{"compound": "rhombohedral bismuth scandium oxide", "space_group": "R3c", "method": "SevenNet-0 (machine-learned potential)", "enthalpy of formation [eV per atom]": -2.4}
{"compound": "tetragonal Ta-Ni-Al compound TaNi2Al3", "space_group": "P4/mmm", "method": "HSE06", "remark": "doubtful: it includes the strain energy of another functional's geometry", "enthalpy of formation [eV per atom]": -0.6}
{"compound": "tetragonal Ir-Rh compound Ir2Rh", "space_group": "P4/mmm", "method": "MACE-MPA-0 (machine-learned potential)", "enthalpy of formation [eV per atom]": 0.0}
{"compound": "rhombohedral indium aluminum selenide InAlSe3", "space_group": "R3m", "method": "r²SCAN+D3(BJ)", "enthalpy of formation [eV per atom]": -0.8}
{"compound": "rhombohedral GaAl4As2Sb3", "space_group": "R3m", "method": "HSE06", "remark": "doubtful: it includes the strain energy of another functional's geometry", "enthalpy of formation [eV per atom]": -0.4}
{"compound": "monoclinic zirconium(IV) telluride", "space_group": "C2/m", "method": "vdW-DF3-opt2", "enthalpy of formation [eV per atom]": -0.9, "experiment": "ZrTe2 (P-3m1): formation enthalpy = -294.1 kJ/mol (powder, 298.15 K, fluorine combustion calorimetry)"}
{"compound": "Rh3In", "space_group": "Pmmn", "method": "r²SCAN", "enthalpy of formation [eV per atom]": -0.2}
{"compound": "cubic cobalt iron silicide Co2FeSi", "space_group": "Pm-3m", "method": "MS2", "remark": "doubtful: it includes the strain energy of another functional's geometry", "enthalpy of formation [eV per atom]": -0.4, "experiment": "Co2FeSi (Fm-3m): formation enthalpy = -154 kJ/mol (powder, 298 K, high-temperature direct synthesis calorimetry)"}
{"compound": "Ca4PtAu", "space_group": "P4/mmm", "method": "PET-OMat-S (machine-learned potential)", "enthalpy of formation [eV per atom]": -0.7}
{"compound": "TiCo6Al5", "space_group": "Cmmm", "method": "PBEsol", "enthalpy of formation [eV per atom]": -0.6}
{"compound": "orthorhombic Sc4Sb2PS", "space_group": "Cmmm", "method": "vdW-DF3-opt2", "enthalpy of formation [eV per atom]": -1.3}
{"compound": "monoclinic ZnHg3Ge2Te8", "space_group": "C2", "method": "r²SCAN", "enthalpy of formation [eV per atom]": -0.2}
{"compound": "trigonal Ag2TeI6", "space_group": "P-31m", "system": "two-dimensional crystal, 1L", "method": "PET-OMat-S+D3(BJ) (machine-learned potential)", "enthalpy of formation [eV per atom]": -0.4}
{"compound": "Ti2Pd2AlSb", "space_group": "I-42d", "method": "LDA", "remark": "doubtful: it includes the strain energy of another functional's geometry", "enthalpy of formation [eV per atom]": -0.6}
{"compound": "orthorhombic zirconium tin selenide ZrSnSe4", "space_group": "Cmc2_1", "method": "rVV10", "enthalpy of formation [eV per atom]": -0.8}
{"compound": "Zn5Cd3Hg2Se2Te8", "space_group": "Pm", "method": "BEEF-vdW", "remark": "doubtful: it includes the strain energy of another functional's geometry", "enthalpy of formation [eV per atom]": -0.4}
{"compound": "monoclinic Pd-Sn-Pb compound Pd7Sn4Pb4", "space_group": "Pm", "method": "PET-MAD-S 1.6 (machine-learned potential)", "enthalpy of formation [eV per atom]": -0.4}
{"compound": "monoclinic Al2S2Se", "space_group": "C2/m", "system": "two-dimensional crystal, 1L", "method": "r²SCAN+D4", "remark": "doubtful: it includes the strain energy of another functional's geometry", "enthalpy of formation [eV per atom]": -1.1}
{"compound": "tetragonal Co-Pt-Ni compound CoPtNi2", "space_group": "P4/mmm", "method": "HSE06", "remark": "doubtful: the cell isn't fully relaxed", "enthalpy of formation [eV per atom]": -0.3}
{"compound": "Hf3ZrMo4Si4", "space_group": "Pm", "method": "AM05", "remark": "doubtful: it includes the strain energy of another functional's geometry", "enthalpy of formation [eV per atom]": -0.8}
{"compound": "monoclinic Ba6PN2", "space_group": "C2/m", "method": "HSE06", "remark": "doubtful: it includes the strain energy of another functional's geometry", "enthalpy of formation [eV per atom]": -0.6}
{"compound": "orthorhombic cesium arsenide Cs2As3", "space_group": "Fmmm", "method": "rSCAN", "remark": "doubtful: it includes the strain energy of another functional's geometry", "enthalpy of formation [eV per atom]": -0.6}
{"compound": "monoclinic scandium indium aluminum nitride Sc3InAl4N8", "space_group": "Pm", "method": "PBEsol", "enthalpy of formation [eV per atom]": -1.3}
{"compound": "La2Al2PbGe3", "space_group": "P3m1", "method": "r²SCAN", "enthalpy of formation [eV per atom]": -0.5}
{"compound": "rhombohedral chromium gallium carbide", "space_group": "R3m", "method": "BEEF-vdW", "remark": "doubtful: it includes the strain energy of another functional's geometry", "enthalpy of formation [eV per atom]": -0.1}
{"compound": "Rb2Cd2OSe2", "space_group": "C2/m", "method": "MS0", "remark": "doubtful: it includes the strain energy of another functional's geometry", "enthalpy of formation [eV per atom]": -1.1}
{"compound": "tetragonal Sc-Hf-Ir compound ScHfIr2", "space_group": "I4/mmm", "method": "HSE06", "remark": "doubtful: it includes the strain energy of another functional's geometry", "enthalpy of formation [eV per atom]": -1.2}
{"compound": "Mg3ZnAg2F10", "space_group": "Cm", "method": "PBEsol", "enthalpy of formation [eV per atom]": -2.6}
{"compound": "rhombohedral titanium niobium carbide TiNb3C3", "space_group": "R3m", "method": "TM", "remark": "doubtful: it includes the strain energy of another functional's geometry", "enthalpy of formation [eV per atom]": -0.7}
{"compound": "In2AlAs3", "space_group": "C2", "method": "PET-OMat-S+D3(BJ) (machine-learned potential)", "enthalpy of formation [eV per atom]": -0.2}
{"compound": "Ru3Rh2CoAl6", "space_group": "Immm", "method": "WC", "remark": "doubtful: it includes the strain energy of another functional's geometry", "enthalpy of formation [eV per atom]": -0.8}
{"compound": "CaRuIrSi2", "space_group": "I-4m2", "method": "LDA", "remark": "doubtful: it includes the strain energy of another functional's geometry", "enthalpy of formation [eV per atom]": -0.9}